First-principles data

AlIn2GaN2As2 in P2, +1.6% uniaxial strain along [010], other dimensions held
functional: DFT-PBE
theoretical band gap: 0.00 eV

BiSe₃ in P4/mmm, No. 123, constrained to the AuSe₃ lattice
functional: DFT-PBE
remark: doubtful
mean Fermi velocity: 11.47 10⁵ m/s

SnPtS₂Se₂, nanosheet, under an in-plane biaxial strain of +2.4%
functional: DFT-PBE
remark: doubtful
ionization energy: 6.10 eV

ScHf₂Nb in Pmm2, No. 25, biaxial ε∥ = -2%, (001) plane
functional: SevenNet-0 (machine-learned potential)
remark: doubtful: it relaxed to a cell whose proportions differ from the given one's by over 8%
volume: 21.5 Å³ per atom

Al₄P₃As in Cm, No. 8, biaxial ε∥ = +3.6%, (001) plane
functional: DFT-PBE
volume: 22.4 Å³ per atom

TiSiO4 in P2, +2% biaxial strain in the (010) plane
functional: rigid-ion Morse (force field)
energy relative to the unstrained cell: 2.564 meV/atom
mean in-plane stress, positive in tension: 1.349 GPa

NaBiTi₂O₆ in C2/m, No. 12, biaxial ε∥ = +1%, (100) plane
functional: CHGNet 0.3.0 (machine-learned potential)
energy relative to the unstrained cell: 1.135 meV/atom
mean in-plane stress, positive in tension: 1.084 GPa

NaAgHgO₂ in I4mm, No. 107
functional: DFT-PBEsol
lattice constant a: 3.370 Å
lattice constant c: 13.45 Å
density: 7.903 g/cm³
mean distance to the nearest neighbour: 2.151 Å

La2ScAlO6 in P4/mmm, at 6 GPa
functional: DFT-r2SCAN
change in volume: -2.955 %

Ga₅InN₆ in P3m1, No. 156
functional: GFN1-xTB (tight binding)
volume: 13.6 Å³ per atom

SrPbZr₂O₆ in P4/mmm, No. 123
functional: MACE-MPA-0 (machine-learned potential)
formation energy: -2.95 eV per atom

hexagonal La₂O₃, biaxial ε∥ = -4.5%, (11-20) plane
functional: DFT-PBEsol
lattice constant a: 3.824 Å
lattice constant c: 5.764 Å
density: 7.096 g/cm³
mean distance to the nearest neighbour: 2.370 Å
shortest distance from La to its first shell of neighbours: 2.335 Å
longest distance from La to its first shell of neighbours: 2.724 Å
experimental value: unstrained La2O3 (P-3m1): a = 3.93, c = 6.139 Å (powder X-ray diffraction), density = 6.51 g/cm³ (approximate)

In2BPSb2 in C2/m
functional: DFT-PBE
volume: 24.5 Å³ per atom

AlIn₄GaTe₃Se₃, nanosheet, under an in-plane biaxial strain of +0.75%
functional: DFT-r2SCAN
remark: doubtful
ionization energy: 5.67 eV

RuCrCN in P63mc, at 2.5 GPa
functional: DFT-r2SCAN
density of states within about 0.2 eV of the Fermi level: 0.666 states/eV per atom

delafossite CuGaO₂
functional: DFT-PBEsol
density: 6.271 g/cm³
mean distance to the nearest neighbour: 1.882 Å
lattice constant a: 2.974 Å
lattice constant c: 17.14 Å
mean distance from the Ga site to its 6 nearest neighbours: 1.993 Å
experimental value: density = 6.034 g/cm³ (X-ray), a = 2.98, c = 17.1 Å (delafossite)

YZn₃PAs₂ in P-6m2, No. 187
functional: DFT (LDA)
formation energy: -0.29 eV per atom

InGa₂P₃ in P3m1, No. 156, biaxial ε∥ = +0.5%, (0001) plane
functional: DFT-PBEsol
strain normal to the (0001) plane: -0.252 %

VPtS₄ in P2/m, No. 10, under an applied pressure of 1 GPa
functional: r2SCAN+D3(BJ)
density of states within about 0.2 eV of the Fermi level: 0.438 states/eV per atom
spin polarisation near the Fermi level: 62.01 %
largest spin moment on one atom: 1.216 μB

Sr₂HfPbO₆ in C2/m, No. 12
functional: MACE-MPA-0 (machine-learned potential)
formation energy: -2.71 eV per atom

PbSi₇ in Pm, No. 6
functional: DFT-PBE
formation energy: 0.17 eV per atom

HfVZr2S8 in C2/m
functional: DFT-PBE
density: 4.148 g/cm³
mean distance to the nearest neighbour: 2.473 Å
lattice constant a: 12.16 Å
lattice constant b: 7.393 Å
lattice constant c: 7.088 Å
β of the conventional cell: 122.9 °

Ga₂AlBP₄ in Pmm2, No. 25
functional: r2SCAN+D3(BJ)
electron effective mass: 0.34 electron masses

CdHgZn2S4 in Cm
functional: DFT-PBEsol
hole mass (harmonic mean over directions): 0.266 m_e
shear modulus (Hill average): 23.16 GPa
Young's modulus (Hill average): 62.35 GPa
Poisson's ratio (Hill average): 0.346
longitudinal speed of sound in a polycrystal: 4.276 km/s

BaPbSn2O6 in P4/mmm, at 5 GPa
functional: DFT-PBEsol
change in volume: -2.933 %

Rb₄GaVF₁₂ in P-3m1, No. 164, ε_[0001] = +3%, uniaxial
functional: DFT-PBEsol
remark: doubtful
lattice constant c: 10.49 Å

fluorite-type CoSi₂, biaxial ε∥ = -2%, (001) plane
functional: SevenNet-l3i5 (machine-learned potential)
energy relative to the unstrained cell: 2.150 meV/atom
mean in-plane stress, positive in tension: -1.213 GPa

InGaAlP₃ in Imm2, No. 44
functional: GW (G0W0@PBE)
theoretical smallest direct gap: 2.277 eV

Zn in Fmmm, No. 69
functional: DFT-PBE
density of states within about 0.2 eV of the Fermi level: 0.240 states/eV per atom

AgCuO in Cmme, No. 67
functional: PBE+D3
lowest optical phonon at the zone centre (negative if imaginary): 57.59 cm⁻¹

BaPbZr₂O₆ in Cm, No. 8, biaxial ε∥ = -1.5%, (100) plane
functional: mBJ
electron effective mass: 0.72 electron masses

Zn₂SeTe in P3m1, No. 156, ε_[0001] = -1.2%, uniaxial
functional: DFT-r2SCAN
volume: 25.5 Å³ per atom